HfZrN (Pmn2<sub>1</sub>, orthorhombic) by DFT (r2SCAN) (remark: doubtful: it includes the strain energy of another functional's geometry) -> enthalpy of formation -1.37 eV/atom
LaY (R3m) by DFT (LDA) -> electronic density of states near the Fermi level (within about 0.4 eV) 1.465 states/eV per atom
MgCdS2 (R-3m), Ga substituting for Cd, 1 in 7 by SevenNet-0 (machine-learned potential) -> energy of substitution 0.46 eV
ordered GeS<sub>0.5</sub>Se<sub>0.5</sub> (P2<sub>1</sub>/m, monoclinic), 2D slab, 1-layer by HSE06@PBE -> valence band maximum below the vacuum level 4.81 eV [lab value: GeS0.5Se0.5 (alloy, Pnma): ionisation energy = 5.6 eV (XPS)]